First-principles data

- CuAlSnSe4 in Imma: HSE06 calculated smallest direct gap 0.891 eV, median optical excitation energy 4.917 eV
- KNCO in R3m: evGW@r2SCAN calculated smallest direct gap 8.931 eV
- W2Mo2S2Te5Se in Cm, (001) in-plane biaxial strain of +3%: HSE06+D3 calculated smallest direct gap 1.353 eV, total energy per atom referenced to zero strain 23.20 meV per atom, average in-plane stress (σ_xx + σ_yy)/2 (tensile > 0) 5.247 GPa
- Li2AgAsI6 in R-3: WC calculated smallest direct gap 2.044 eV
- LaInS2 in R-3m, (0001) in-plane biaxial strain of +1.5%: HSE06 calculated smallest direct gap 2.632 eV, hole effective mass m_h* harmonically averaged over directions 0.349 m₀, total energy per atom referenced to zero strain 3.007 meV per atom, average in-plane stress (σ_xx + σ_yy)/2 (tensile > 0) 1.123 GPa
- hafnium diselenide in P4_2/nmc: HISS calculated smallest direct gap 1.159 eV, hole effective mass m_h* harmonically averaged over directions 0.332 m₀ [experimental value: HfSe2 (1T, P-3m1): smallest direct gap 2.02 eV (reflectivity)]
- C2H6Hg in P2_1/c: rVV10 calculated smallest direct gap 3.789 eV
- KB2AsO6 in R-3, in the KB2SbO6 lattice: HSE06 calculated smallest direct gap 5.228 eV, shear modulus (VRH average) 41.00 GPa, VRH Young's modulus 95.44 GPa, c11 221.0 GPa, c12 23.71 GPa, c13 7.86 GPa